[rev-vdW-DF2] germanium monophosphide (GeP) (space group P-6m2): atomic volume = 18 Å^3/atom; vs measured: GeP (C2/m): volume = 20.75 Å³/atom (90 K, diffraction)
[PET-MAD-S 1.6 (machine-learned potential)] CaPbTe2 (space group P4/mmm): atomic volume = 34 Å^3/atom
[optB86b-vdW] Pd3In (space group Pm-3m): atomic volume = 16 Å^3/atom
[LDA] Ru3Si2 (space group P-3m1): atomic volume = 14 Å^3/atom
[PET-OMat-S+D3(BJ) (machine-learned potential)] AlPS2Se2 (space group C2): atomic volume = 23 Å^3/atom
[LDA] Sc2YN3 (space group P-3m1): atomic volume = 12 Å^3/atom
[HSE06] Ga2Al2N3As (space group P3m1), at 5 GPa: atomic volume = 13 Å^3/atom
[PBEsol] Ba2CaAu (space group Amm2): atomic volume = 42 Å^3/atom
[r2SCAN+SOC] In4Al2PSb5 (space group P3m1), biaxial ε∥ = -1.5%, (0001) plane: atomic volume = 31 Å^3/atom
[r2SCAN] TiSnS4 (space group P222_1): atomic volume = 27 Å^3/atom
[LDA] Cs2GeP2 (space group Ibam), biaxial ε∥ = -2.4%, (100) plane: atomic volume = 31 Å^3/atom
[PBEsol] Na2MgZrS4 (space group P2/m): atomic volume = 20 Å^3/atom